DFT results

When Zn3In2Se6 (R3) (+2.25% strain along the [11-20] axis, no transverse cell relaxation) is calculated with r2SCAN, the calculated lowest direct band-gap energy E_dir is 1.339 eV.

We ran sX-LDA on PbSnO2 (Pmmn) and found that its calculated lowest direct band-gap energy E_dir is 0.614 eV and its median energy of optical transitions is 2.886 eV.

We ran PBE0 on In4AlP3As2 (Imm2) (using the Ga4AlP3As2 cell parameters) and found that its calculated lowest direct band-gap energy E_dir is 2.145 eV.

When Ge9Sn (I-4) is calculated with HSE06, the calculated lowest direct band-gap energy E_dir is 0.533 eV. In the lab, Ge0.9Sn0.1 (alloy, Fd-3m) shows a smallest direct gap of 0.53 eV (film, 59 nm, 82 K, photovoltage spectroscopy).